Calculated properties

Task: estimate the LDA result for Na2LiTlI4 (Cmmm) (+1% biaxial strain in the (010) plane).
Answer: static relative permittivity 13

Q: What does HISS give for orthorhombic ordered Ti1.5Hf0.5CN (Cmmm, #65) (on the lattice of Ti3NbC2N2)?
A: The D(E) averaged from about 0.2 eV below to about 0.2 eV above EF is 0.243 states/eV per atom.

Q: What does HSE give for tetragonal Sn2Au2Ba (I4/mmm, #139)?
A: The volume is 27 A^3/atom.
In the lab, Sn2Au2Ba (P4/nmm) shows a volume of 25.76 Å³/atom (273 K, diffraction).

Task: estimate the r2SCAN+SOC result for tetragonal LaCaBa10 (I4/mmm, #139).
Answer: D(E) averaged from about 0.4 eV below to about 0.4 eV above EF 1.455 states/eV per atom